Calculated properties

| compound | space group | case | functional | remark | result | experiment |
|---|---|---|---|---|---|---|
| MoNi | - | slab model of the (001) surface, about 11 Å thick ({001} on the underlying tetragonal axes), with Nb for the outermost Mo | PBEsol | - | magnetization M 0.01 Bohr magnetons per atom | - |
| vacancy-ordered double perovskite cesium hexachlorostannate | - | - | MACE-MPA-0 (machine-learned potential) | - | cell volume per atom 34.6 Å^3/atom | volume 30.78 Å³/atom (diffraction) |
| rhombohedral ordered Ba0.2Sr0.8 | R-3m | neutral Sr-site vacancy (next to 12 Sr), 35-atom cell | PBEsol | - | mean outward relaxation of the nearest neighbours around the defect -0.018 angstrom; largest atomic shift in the host crystal 0.043 angstrom | - |
| WSeTe | - | Sb incorporated on the W sublattice in a sheet, 1 in 12 | PBEsol | doubtful | total spin moment ms of the cell 1 Bohr magnetons | - |
| bct silicon | I4/mmm | - | r2SCAN | - | CBM effective mass 0.37 m0 | Si (phase not stated): electron mass 0.19 m_e (smallest effective mass) |
| W2Mo3Si3 | C2/c | Al substituting for Si (next to 4 Mo, 2 Si and 4 W), 1 in 12 | PBEsol | - | substitution energy E_sub 0.72 eV | - |
| Hf2ZrTiNb2N6 | C2 | - | PBEsol | - | N(E) within ~0.4 eV of EF 0.355 states/eV per atom; HfTiNbN3–HfZrNbN3 mixing energy (Imm2 endmembers as reference) 3.690 meV atom⁻¹ | - |
| rhombohedral PbCdSSe(11-20) | R3m | 4.0 Å film | LDA | doubtful: it includes the strain energy of another functional's geometry | surface energy 0.29 J m⁻² | - |
| 3R delafossite YCuO2 | - | Mg incorporated on the Cu sublattice, 1 in 7 | PBE | doubtful: it includes the strain energy of another functional's geometry | substitution energy E_sub -0.77 eV | - |
| tetragonal HfSnSe4 | I41/a | - | PBEsol | - | cell volume per atom 23.9 Å^3/atom | - |
| cubic rubidium hexabromoantimonate(IV) (Rb2SbBr6) | Fm-3m | neutral C at an interstitial site, 36-atom cell | RPBE | doubtful | N(E) within ~0.4 eV of EF 0.175 states/eV per atom | - |
| monoclinic Co2Cu(1 0 0) | C2/m | 9.0 Å film | RPBE | - | N(E) within ~0.2 eV of EF 0.937 states/eV per atom; spin polarization P close to the Fermi level -65.73 %; largest local spin magnetic moment μ_spin 1.787 Bohr magnetons | - |